Calculated properties

PBEsol predicts that PbSnSTe (space group #160) has a cell parameter a of 4.312 Å, a lattice parameter c of 21.04 Å, a crystal density of 7.143 g/cm³, an average nearest-neighbor distance of 2.976 Å, a shortest Sn–X distance (X in the first shell) of 2.905 Å and a maximum first-shell bond length around tin of 3.121 Å.
PBE+D3(BJ) predicts that In<sub>6</sub>TeSe<sub>2</sub>S<sub>3</sub> (space group #8) (under uniaxial strain of -2.4% in the [100] direction) has a cell parameter a of 6.778 Å, a b-axis length of 12.12 Å, a lattice parameter c of 8.653 Å, a crystal density of 5.196 g/cm³, an average nearest-neighbor distance of 2.605 Å and a shortest S–X distance (X in the first shell) of 2.550 Å.
r2SCAN predicts that Hf3TiN4 (space group Pm-3m) has a cell parameter a of 4.459 Å, a crystal density of 11.97 g/cm³, an average nearest-neighbor distance of 2.230 Å, a shortest Hf–X distance (X in the first shell) of 2.230 Å and a maximum first-shell bond length around hafnium of 2.230 Å.
PBEsol predicts that W3MoO12 (space group I4mm) (-2.4% biaxial strain in the (001) plane) has a cell parameter a of 7.344 Å, a lattice parameter c of 8.092 Å, a crystal density of 6.388 g/cm³, an average nearest-neighbor distance of 1.803 Å, a shortest Mo–X distance (X in the first shell) of 1.719 Å and a maximum first-shell bond length around molybdenum of 1.863 Å.
PBEsol gives AuCuSn<sub>8</sub> (space group #21) (under uniaxial strain of -2% in the [100] direction) a cell parameter a of 6.308 Å.
PBEsol predicts that V<sub>2</sub>O<sub>4</sub>Se (space group #12) (external pressure of 6 GPa) has a cell parameter a of 8.224 Å, a b-axis length of 6.796 Å, a lattice parameter c of 5.320 Å, a crystal density of 3.459 g/cm³ and an average nearest-neighbor distance of 1.839 Å.
PBE gives SnGeSi2O8 (space group Pm) (at 5 GPa) a cell parameter a of 4.368 Å, a b-axis length of 2.875 Å, a lattice parameter c of 8.918 Å, a crystal density of 5.567 g/cm³, an average nearest-neighbor distance of 1.837 Å and a shortest Ge–X distance (X in the first shell) of 1.874 Å.
When unstrained SrSnO3 (perovskite, Pnma) is measured, the density is 6.434 g/cm³ (from unit-cell volume). PBE gives strontium stannate (space group #74) (under uniaxial strain of +1.6% in the [100] direction) a cell parameter a of 5.885 Å, a b-axis length of 8.134 Å, a lattice parameter c of 5.815 Å, a crystal density of 6.069 g/cm³, an average nearest-neighbor distance of 2.175 Å and a shortest O–X distance (X in the first shell) of 2.086 Å.
PBE predicts that InGaPSb (space group #25) has a cell parameter a of 4.253 Å, a b-axis length of 4.316 Å, a lattice parameter c of 6.124 Å, a crystal density of 4.982 g/cm³, an average nearest-neighbor distance of 2.559 Å and a shortest Sb–X distance (X in the first shell) of 2.658 Å.
r²SCAN+D3(BJ) predicts that Al<sub>8</sub>Te<sub>4</sub>Se<sub>3</sub>S (space group #156) (ε<sub>biax</sub> = -1.2% in the (0001) plane) has a cell parameter a of 3.843 Å, a lattice parameter c of 33.80 Å, a crystal density of 3.822 g/cm³, an average nearest-neighbor distance of 2.519 Å, a shortest Te–X distance (X in the first shell) of 2.610 Å and a maximum first-shell bond length around tellurium of 2.611 Å.
PBE predicts that Na<sub>2</sub>LiSc<sub>3</sub>S<sub>6</sub> (space group #10) (external pressure of 20 GPa) has a cell parameter a of 6.048 Å, a b-axis length of 3.543 Å, a lattice parameter c of 8.619 Å, a crystal density of 3.419 g/cm³, an average nearest-neighbor distance of 2.429 Å and a shortest Li–X distance (X in the first shell) of 2.349 Å.
PBEsol gives MnCdO4 (space group Imma) (at 9 GPa) a cell parameter a of 5.190 Å, a b-axis length of 5.842 Å, a lattice parameter c of 9.661 Å, a crystal density of 5.246 g/cm³, an average nearest-neighbor distance of 1.752 Å and an average distance from the Mn site to its 6 nearest neighbors of 1.872 Å.
r²SCAN+D3(BJ) gives NbMoS3Se (space group P3m1) (at 1 GPa) a cell parameter a of 3.269 Å, a lattice parameter c of 12.25 Å, a crystal density of 5.330 g/cm³, an average nearest-neighbor distance of 2.453 Å, a shortest Se–X distance (X in the first shell) of 2.571 Å and a maximum first-shell bond length around selenium of 2.571 Å.
PBE gives FeNiTi<sub>2</sub>O<sub>6</sub> (space group #146) a cell parameter a of 5.091 Å, a lattice parameter c of 13.90 Å, a crystal density of 4.890 g/cm³, an average nearest-neighbor distance of 1.929 Å, a shortest Ni–X distance (X in the first shell) of 2.064 Å and a maximum first-shell bond length around nickel of 2.125 Å.
PBEsol predicts that Pb<sub>2</sub>HgH<sub>6</sub> (space group #139) has a cell parameter a of 4.208 Å, a crystal density of 9.541 g/cm³ and an average nearest-neighbor distance of 2.095 Å.
When FeCr2S4 (cubic spinel, Fd-3m) at ambient pressure is measured, a = 9.992 Å (300 K, powder XRD). When FeCr2S4 (daubreeite, spinel type, Fd-3m) at ambient pressure is measured, the density is 3.866 g/cm³ (298 K, X-ray diffraction). PBE gives spinel iron chromium sulfide (space group #227) (external pressure of 4 GPa) a cell parameter a of 9.746 Å, a crystal density of 4.134 g/cm³, an average nearest-neighbor distance of 2.271 Å, a shortest S–X distance (X in the first shell) of 2.232 Å, a maximum first-shell bond length around sulfur of 2.368 Å and a volume strain ε<sub>V</sub> of -4.478 %.
PBEsol predicts that Ag<sub>2</sub>Ge<sub>2</sub>O<sub>3</sub> (space group #166) has a cell parameter a of 5.587 Å, a lattice parameter c of 11.03 Å, a crystal density of 6.832 g/cm³, an average nearest-neighbor distance of 2.084 Å, a shortest Ag–X distance (X in the first shell) of 2.446 Å and a maximum first-shell bond length around silver of 2.794 Å.
PBE predicts that Pt<sub>2</sub>PdNiSi<sub>4</sub> (space group #6) (external pressure of 15 GPa) has a cell parameter a of 5.373 Å, a b-axis length of 3.457 Å, a lattice parameter c of 5.808 Å, a crystal density of 10.28 g/cm³, an average nearest-neighbor distance of 2.350 Å and a shortest Pt–X distance (X in the first shell) of 2.339 Å.
PBE predicts that InB<sub>2</sub>N<sub>3</sub> (space group #8) has a cell parameter a of 4.805 Å, a b-axis length of 8.250 Å, a lattice parameter c of 3.582 Å, a crystal density of 4.468 g/cm³, an average nearest-neighbor distance of 1.569 Å and a conventional unit-cell parameter β of 110.9 degrees.
PBEsol predicts that ScZnAlO<sub>4</sub> (space group #160) has a cell parameter a of 3.211 Å, a lattice parameter c of 25.20 Å, a crystal density of 4.457 g/cm³ and an average nearest-neighbor distance of 1.922 Å.
Measurements on unstrained Pt3In (Pm-3m) find a = 3.988 Å (diffraction). Measurements on unstrained Pt3In (yixunite, Pm-3m) find a density of 18.33 g/cm³ (given as specific gravity). PBEsol predicts that L12 Pt<sub>3</sub>In (ε<sub>biax</sub> = -0.8% in the (111) plane) has a cell parameter a of 3.981 Å, a crystal density of 18.43 g/cm³, an average nearest-neighbor distance of 2.800 Å, a shortest In–X distance (X in the first shell) of 2.800 Å, a maximum first-shell bond length around indium of 2.830 Å and a (111) out-of-plane strain of 0.746 %.
r2SCAN gives W2MoCrC4 (space group Pmm2) (Pmm2 order with 22% unlike pairs) a cell parameter a of 2.881 Å, a b-axis length of 5.559 Å, a lattice parameter c of 4.973 Å, a crystal density of 11.76 g/cm³ and an average nearest-neighbor distance of 2.140 Å.
PBE gives MgZn<sub>4</sub>SeTe<sub>4</sub> (space group #44) (under uniaxial strain of +2.4% in the [001] direction) a cell parameter a of 4.318 Å, a b-axis length of 4.320 Å, a lattice parameter c of 31.54 Å, a crystal density of 4.940 g/cm³, an average nearest-neighbor distance of 2.652 Å and a shortest Mg–X distance (X in the first shell) of 2.794 Å.
PBEsol predicts that CoAg<sub>2</sub>Cu (space group #10) (ε<sub>biax</sub> = -0.8% in the (010) plane) has a cell parameter a of 4.643 Å, a b-axis length of 2.681 Å, a lattice parameter c of 4.730 Å, a crystal density of 10.16 g/cm³, an average nearest-neighbor distance of 2.681 Å and a shortest Co–X distance (X in the first shell) of 2.681 Å.
LDA gives a 2D sheet of lead(II) oxide a cell parameter a of 3.428 Å, a b-axis length of 3.429 Å, an average nearest-neighbor distance of 2.214 Å and a distance between the outermost atomic planes of 2.788 Å.
PBEsol gives titanium orthosilicate (space group #3) a cell parameter a of 5.821 Å, a b-axis length of 5.332 Å, a lattice parameter c of 9.235 Å, a crystal density of 2.432 g/cm³, an average nearest-neighbor distance of 1.676 Å and a conventional unit-cell parameter β of 90.10 degrees.
PBE gives Pb5SSeTe3 (space group I4mm) (+0.8% uniaxial strain along [001]) a cell parameter a of 4.531 Å, a lattice parameter c of 32.20 Å, a crystal density of 7.684 g/cm³, an average nearest-neighbor distance of 3.057 Å, a shortest Se–X distance (X in the first shell) of 2.936 Å and a maximum first-shell bond length around selenium of 3.364 Å.
PBE gives BaSrZr<sub>2</sub>O<sub>6</sub> (space group #38) a cell parameter a of 8.385 Å, a b-axis length of 5.931 Å, a lattice parameter c of 5.940 Å, a crystal density of 5.660 g/cm³ and an average nearest-neighbor distance of 2.236 Å.
Experimentally, unstrained K2CaC2O6 (R-3m) has a = 5.38, c = 18.12 Å (X-ray diffraction). Experimentally, unstrained K2CaC2O6 (bütschliite, R-3m) has a density of 2.61 g/cm³ (X-ray density). PBEsol gives K2CaC2O6 (space group R-3m) (-2% biaxial strain in the (10-10) plane) a cell parameter a of 5.401 Å, a lattice parameter c of 17.64 Å, a crystal density of 2.710 g/cm³, an average nearest-neighbor distance of 1.652 Å, a shortest K–X distance (X in the first shell) of 2.764 Å and a maximum first-shell bond length around potassium of 2.982 Å.
PBEsol gives CoPt<sub>3</sub>Ni<sub>2</sub> (space group #12) a cell parameter a of 8.551 Å, a b-axis length of 2.674 Å, a lattice parameter c of 7.478 Å, a crystal density of 16.18 g/cm³, an average nearest-neighbor distance of 2.598 Å and a conventional unit-cell parameter β of 113.9 degrees.
PBE gives SmY2Fe2Co7 (space group R-3m) a cell parameter a of 5.109 Å and a lattice parameter c of 23.70 Å.
In experiments on unstrained PtSe2 (P-3m1), the density is 9.53 g/cm³. In experiments on unstrained PtSe2 (trigonal, C6, P-3m1), a = 3.724, c = 5.062 Å. PBE+D3(BJ) gives CdI2-type platinum diselenide (under uniaxial strain of +1% in the [0001] direction) a cell parameter a of 3.766 Å, a lattice parameter c of 4.868 Å, a crystal density of 9.806 g/cm³, an average nearest-neighbor distance of 2.526 Å, a shortest Se–X distance (X in the first shell) of 2.526 Å and a maximum first-shell bond length around selenium of 2.526 Å.